| crystal | space group | observed | theory | result |
|---|---|---|---|---|
| lithium tantalate (LiTaO3) | Pm-3m | LiTaO3 (R3c): volume = 10.57 Å³/atom (293 K, diffraction) | GGA-PBE | average volume per atom 12.4 A^3/atom |
| Mg3CdO4 | Pm-3m | - | GGA-PBEsol | incompressibility 153 GPa |